First-principles data

GGA-PBEsol gives Al3P2Sb (I-4m2) (-2% biaxial strain parallel to (001)) a theoretical VBM–CBM gap of 0.62 eV.

r2SCAN+D3(BJ) gives PS (C2/c) a lowest optical-branch frequency at the BZ center (negative for an imaginary mode) of 18.03 cm-1.

HSE06 hybrid DFT gives RbKSe6 (C2/m) a theoretical VBM–CBM gap of 0.00 eV.

GW (G₀W₀@r2SCAN) predicts that h-BN (P63/mmc) (-0.75% uniaxial strain along [1-100]) has a theoretical E_g (direct) of 6.608 eV. When BN (hexagonal (layered), P63/mmc) is measured, the smallest direct gap is 6.42 eV (film, 300 K, photocurrent excitation spectroscopy).

HSE06+D3 predicts that copper(I) dicyanamide (CuC2N3) (Cmcm) has a theoretical VBM–CBM gap of 3.87 eV.

optPBE-vdW predicts that MnReIr10 (C2/m) has a D(E) averaged from about 0.4 eV below to about 0.4 eV above E_F of 0.915 states/eV per atom, a degree of spin polarisation around E_F of 15.49 % and a highest spin moment of any atom of 2.655 μ_B.

PET-OMat-S (machine-learned potential) gives MgGe2HgTe4 (P2/m) an arithmetic mean of the Voigt and Reuss shear moduli of 16.70 GPa, an aggregate Young's modulus Y (VRH) of 44.53 GPa, an isotropic Poisson ratio (VRH) of 0.333, a longitudinal wave velocity of the polycrystalline aggregate of 3.182 km/s, a speed of sound (shear waves, polycrystal) of 1.592 km/s and an elastic-constant Debye temperature T_D of 175.6 K.

HSE06 hybrid DFT predicts that Ca3AlN3 (P4/mmm) (+1% uniaxial strain along [001]) has an average volume per atom of 16.4 A^3/atom.

GGA-PBEsol gives LiGaSi2O6 (C222) (remark: without LO-TO splitting) a highest Γ-point phonon frequency of 1143 cm-1.

GGA-PBEsol gives Pt (Fm-3m) (+3% uniaxial strain along [001]) an in-plane ρλ product of 3.491 10⁻¹⁶ Ω m², a bulk resistivity × MFP, c direction of 3.595 10⁻¹⁶ Ω m², a total energy per atom referenced to zero strain of 7.089 meV atom⁻¹ and a stress along the uniaxial loading direction (positive for tension) of 5.149 GPa.

r2SCAN0 gives CsLiHgSe2 (I-4m2) a theoretical E_g (direct) of 2.603 eV.

r2SCAN meta-GGA predicts that orthorhombic lanthanum orthotantalate (+1% strain applied along the [010] axis) has a maximum distance from La to its first-shell neighbors of 2.972 angstrom and a mean lateral strain ε_lat of -0.191 %.